First-principles data

Al2PAs (Pmn21)
functional: DFT (PBEsol)
remark: doubtful
mean electronic relative permittivity: 8.902
long-wavelength refractive index (mean over directions): 2.984

InScN2 (P4/mmm)
functional: DFT-LDA
remark: doubtful
mean electronic relative permittivity: 11.05
long-wavelength refractive index (mean over directions): 3.325

In4TeSeS2 (P3m1)
functional: r2SCAN+D3(BJ)-ATM
remark: doubtful
mean electronic relative permittivity: 7.235

Ag2BrCl (P4/mmm)
functional: r2SCAN meta-GGA
mean electronic relative permittivity: 4.867
long-wavelength refractive index (mean over directions): 2.206

PtTiSi (F-43m)
functional: DFT (PBEsol)
remark: doubtful
mean electronic relative permittivity: 17.99
long-wavelength refractive index (mean over directions): 4.241

B2AsN (Cm)
functional: r2SCAN meta-GGA
mean electronic relative permittivity: 7.788
long-wavelength refractive index (mean over directions): 2.791

LiNaCl2 (P4/mmm)
functional: DFT (PBEsol)
mean electronic relative permittivity: 2.770
long-wavelength refractive index (mean over directions): 1.664
birefringence (extraordinary less ordinary index): 0.000

ScAlO3 (R-3c)
functional: DFT (PBE)
mean electronic relative permittivity: 4.590
long-wavelength refractive index (mean over directions): 2.142
birefringence (extraordinary less ordinary index): -0.089

Si5GeN8 (R-3m)
functional: DFT (PBE)
mean electronic relative permittivity: 5.580

Sr3BaCl8 (Pm-3m)
functional: DFT (PBEsol)
mean electronic relative permittivity: 3.029
long-wavelength refractive index (mean over directions): 1.740
birefringence (extraordinary less ordinary index): 0.000

SnZrBa2O6 (P4/mmm)
functional: DFT (PBEsol)
mean electronic relative permittivity: 4.699
long-wavelength refractive index (mean over directions): 2.168
birefringence (extraordinary less ordinary index): -0.007

GaAlLu2O6 (R3)
functional: DFT (PBEsol)
mean electronic relative permittivity: 4.106

Mg4TeSe3 (P-43m)
functional: DFT (PBE)
mean electronic relative permittivity: 4.910
long-wavelength refractive index (mean over directions): 2.216
birefringence (extraordinary less ordinary index): 0.000

Be4SeS3 (P-43m)
functional: DFT (PBEsol)
mean electronic relative permittivity: 5.588
long-wavelength refractive index (mean over directions): 2.364
birefringence (extraordinary less ordinary index): 0.000

AlGa2PAs2 (P3m1)
functional: DFT (PBE)
remark: doubtful
mean electronic relative permittivity: 11.96

Ti2SiGeO8 (Immm)
functional: DFT (PBEsol)
remark: doubtful
mean electronic relative permittivity: 5.846
long-wavelength refractive index (mean over directions): 2.418

InSbSTe2 (R3m)
functional: PBE+D3(BJ)
remark: doubtful
mean electronic relative permittivity: 27.65

Al2ScYN4 (Pmm2)
functional: DFT (PBE)
remark: doubtful
mean electronic relative permittivity: 8.158
long-wavelength refractive index (mean over directions): 2.856

ZrSiC2 (P63mc)
functional: DFT (PBEsol)
remark: doubtful
mean electronic relative permittivity: 14.55
long-wavelength refractive index (mean over directions): 3.815

AlGaIn2O6 (P-6m2)
functional: DFT (PBEsol)
mean electronic relative permittivity: 4.232

RbO3Cl (R3m)
functional: DFT (PBE)
mean electronic relative permittivity: 2.297
long-wavelength refractive index (mean over directions): 1.516
birefringence (extraordinary less ordinary index): -0.119
expt.: refractive index 1.484 (powder, at 589 nm, along c, grain immersion in white light)

Ga2C3N6 (R-3c)
functional: DFT (PBEsol)
mean electronic relative permittivity: 4.610
long-wavelength refractive index (mean over directions): 2.147

dipotassium triselenide (Cmc21)
functional: r2SCAN+D3(BJ)
remark: doubtful
mean electronic relative permittivity: 5.752
long-wavelength refractive index (mean over directions): 2.398

AgK2P (Cmcm)
functional: DFT (PBE)
mean electronic relative permittivity: 6.450
long-wavelength refractive index (mean over directions): 2.540

scandium orthotantalate (I-4m2)
functional: DFT (PBEsol)
mean electronic relative permittivity: 4.803
long-wavelength refractive index (mean over directions): 2.192

muriate of potash (Pm-3m)
functional: DFT-LDA
mean electronic relative permittivity: 2.840
long-wavelength refractive index (mean over directions): 1.685
birefringence (extraordinary less ordinary index): 0.000
expt.: KCl (Fm-3m): refractive index 1.49 (at 1064 nm); KCl (rock-salt, Fm-3m): electronic permittivity 2.13 (square of optical refractive index)

strontium titanium trioxide (P4mm)
functional: DFT (PBE)
mean electronic relative permittivity: 5.999
long-wavelength refractive index (mean over directions): 2.449
expt.: SrTiO3 (Pm-3m): electronic permittivity 6.1 (refractive index squared), refractive index 2.409 (single crystal, at 589 nm)

CuAu-ordered AlGaAs2 (P-4m2)
functional: DFT (PBE)
remark: doubtful
mean electronic relative permittivity: 11.74

LaYP2O8 (I-4m2)
functional: DFT (PBEsol)
mean electronic relative permittivity: 3.387
long-wavelength refractive index (mean over directions): 1.840
birefringence (extraordinary less ordinary index): 0.114

ilmenite-type lithium metaniobate
functional: DFT (PBEsol)
mean electronic relative permittivity: 4.504
long-wavelength refractive index (mean over directions): 2.122
birefringence (extraordinary less ordinary index): -0.420
expt.: LiNbO3 (R3c): electronic permittivity 4.5 (single crystal, at 1060 nm, square of refractive index at 1.06 um), refractive index 2.2 (at 1060 nm, 298 K), size of the birefringence 0.09 (single crystal, at 589 nm)

In2Hf2O7 (C2/m)
functional: DFT (PBEsol)
mean electronic relative permittivity: 3.964
long-wavelength refractive index (mean over directions): 1.991

antifluorite dilithium selenide
functional: DFT (PBE)
mean electronic relative permittivity: 4.348
long-wavelength refractive index (mean over directions): 2.085
birefringence (extraordinary less ordinary index): 0.000